C4H10F4GeS2 (P21/c): theory against experiment

Volume
- calculated, HSE06+D3(BJ): 10.17 Å³/atom
- calculated, rVV10: 10.06 Å³/atom
- calculated, r²SCAN+rVV10+SOC: 9.787 Å³/atom
- calculated, HSE06+D3: 10.2 Å³/atom
- calculated, DFT (LDA): 9.165 Å³/atom
- calculated, r²SCAN+D3(BJ): 9.9 Å³/atom
- calculated, SevenNet-0+D3(BJ) (machine-learned potential): 10.09 Å³/atom
- experiment: 10.28 Å³/atom (120 K, diffraction)